1. Mg2Au3Ag4 [C2/m], at 10 GPa: revTPSS electronic density of states near the Fermi level (within about 0.2 eV) 0.231 states/eV per atom
2. Ni6Ga2Al [C2/m]: HSE06 electronic density of states near the Fermi level (within about 0.2 eV) 0.409 states/eV per atom
3. Sn2ZnCdCs4 [C2/m, monoclinic]: r2SCAN hole effective mass (harmonic mean over directions) 0.817 m_e
4. cesium vanadium trichloride (CsVCl3) [P63/mmc, hexagonal], +1% equibiaxial strain in (0001): N12 (remark: doubtful: the run may have ended in a false, metastable or unconverged electronic or spin state) net magnetization 0.45 Bohr magnetons per atom
5. Pd4CaO8 [R-3m, rhombohedral], -3% equibiaxial strain in (0001): r2SCAN lattice parameter a 6.004 angstrom, lattice constant c 17.17 angstrom, density 5.519 g/cc, mean NN distance 2.052 angstrom, minimum first-shell distance around O 2.009 angstrom, first-shell O bond distance (max.) 2.145 angstrom
6. Hf2TiW3C2 [P3m1], +2.25% biaxial strain in the (0001) plane: SCAN electronic density of states near the Fermi level (within about 0.2 eV) 0.918 states/eV per atom
7. AuCu3-type Tl3Y [Pm-3m, cubic]: LDA+SOC (remark: doubtful) electronic density of states near the Fermi level (within about 0.2 eV) 0.525 states/eV per atom
8. In2Cu2BiSb [P-4m2]: LDA (remark: doubtful: the k-mesh, or the interpolation on it, may be too coarse) electronic density of states near the Fermi level (within about 0.2 eV) 0.483 states/eV per atom
9. NiPtCuAl3 [Pmm2], at 7.5 GPa: SG4 electronic density of states near the Fermi level (within about 0.2 eV) 0.415 states/eV per atom
10. MgS [F-43m]: LDA cell volume per atom 21.9 Å³/atom [lab value: MgS (Fm-3m): volume = 17.61 Å³/atom (diffraction)]
11. CuTa2O6 [P-421m]: WC maximum atom-resolved spin moment 0.607 μ_B
12. RuAl4Ni5 [P3m1], on the lattice of RuCo4Ni5: HISS electronic density of states near the Fermi level (within about 0.2 eV) 0.292 states/eV per atom, electron spin polarization in an energy window around E_F -8.95 %, maximum atom-resolved spin moment 1.178 μ_B
13. Bi3Ca7O2 [I4/mmm, tetragonal]: PBEsol density 5.295 g/cc, mean NN distance 2.680 angstrom, lattice parameter a 4.700 angstrom, lattice constant c 26.68 angstrom, Ca-site bond distance averaged over the first neighbor shell 3.075 angstrom
14. TlCuS2 [P-4m2, tetragonal]: vdW-DF2 ΔH_f -0.37 eV per atom [lab value: TlCuS2 (phase not stated): formation enthalpy = -93.6 kJ/mol (298 K, EMF)]
15. ZrCo2Al [P4/mmm], P4/mmm order with 33% unlike pairs: PBEsol calculated energy band gap 0.00 eV
16. tungsten (W): PBEsol c44 149.6 GPa, Poisson's ratio (Hill) 0.291, longitudinal sound speed in the polycrystalline material 5.230 km s⁻¹, aggregate shear-wave velocity V_S 2.841 km s⁻¹, Debye temperature from elastic wave velocities 376.8 K [lab value: C44 = 160 GPa (bcc), Poisson's ratio = 0.27 (polycrystal, 298 K), longitudinal speed of sound = 5410 m/s, transverse speed of sound = 2.86 km/s (298 K), Debye temperature = 310 K (3-layer polytype, calorimetric, Debye curve fitted where Cm = half of 3R)]
17. CaF2-type nickel disilicide, +1.5% equibiaxial strain in (001), other strain components zero: PBEsol lowest q = 0 optical phonon frequency ν_opt (minus sign if imaginary) 290.8 cm^-1
18. CoFe [Cmme]: LDA electronic density of states near the Fermi level (within about 0.2 eV) 1.190 states/eV per atom, Fermi velocity averaged over the Fermi surface 2.614 10⁵ m/s, electron spin polarization in an energy window around E_F -59.82 %, maximum atom-resolved spin moment 2.415 μ_B [lab value: CoFe (Pm-3m): ordered moment = 2.9 μB (for Fe, ordered alloy, neutron diffraction and magnetometer)]
19. alpha-tungsten(VI) oxide [P4/ncc, tetragonal], uniaxially strained by +1.2% along [100]: PBEsol lattice constant c 7.809 angstrom, density 6.889 g/cc, mean NN distance 1.839 angstrom, minimum first-shell distance around W 1.775 angstrom, first-shell W bond distance (max.) 2.130 angstrom, average Poisson strain -0.457 % [lab value: unstrained WO3 (P21/c): density = 7.13 g/cm³; unstrained WO3 (P4/ncc): a = 5.288, c = 7.863 Å (diffraction)]
20. CrIrLu2O8 [Cmmm, orthorhombic]: MS-B86bl electronic density of states near the Fermi level (within about 0.4 eV) 0.379 states/eV per atom, electron spin polarization in an energy window around E_F 47.51 %, maximum atom-resolved spin moment 1.666 μ_B
21. VTe3 [Cmcm, orthorhombic], 1 GPa: rev-vdW-DF2 electronic density of states near the Fermi level (within about 0.2 eV) 0.525 states/eV per atom
22. Ga3InSe4 [R3m, rhombohedral], lattice parameters set to InGa3S4 values: r2SCAN+D3(BJ) calculated E_g^dir 1.759 eV
23. Cr3Si-type PtV3, -1% equibiaxial strain in (001): MEAM (force field) cell volume per atom 13.9 Å³/atom [lab value: unstrained PtV3 (Pm-3n): volume = 13.95 Å³/atom (diffraction)]
24. NbSi2C3 [P3m1, trigonal]: PBEsol calculated energy band gap 0.00 eV
25. CuNpPO [P4/nmm, tetragonal]: r2SCAN electronic density of states near the Fermi level (within about 0.2 eV) 1.355 states/eV per atom, electron spin polarization in an energy window around E_F 94.73 %, maximum atom-resolved spin moment 3.364 μ_B
26. Sc3S2 [R-3m]: MGGAC electronic density of states near the Fermi level (within about 0.2 eV) 0.742 states/eV per atom
27. CrV2CN2 [Fmmm]: LDA calculated energy band gap 0.00 eV
28. Zn3Mg3P4 [P-43m, cubic]: MACE-MPA-0 (machine-learned potential) ΔH_f -0.29 eV per atom
29. Cs2ReF2I4 [I4/mmm]: r2SCAN density 4.596 g/cc, mean NN distance 2.756 angstrom
30. InSnSb [P63mc]: MACE-MPA-0 (machine-learned potential) (remark: without LO-TO splitting) highest-frequency Γ mode without LO–TO splitting 123 cm^-1
31. AlW2C [P63/mmc, hexagonal], under +3.38% shear between [11-20] and [0001]: TM electronic density of states near the Fermi level (within about 0.2 eV) 0.663 states/eV per atom
32. Al9NiRu2Ti4 [P4mm, tetragonal]: PBEsol cell volume per atom 14.6 Å³/atom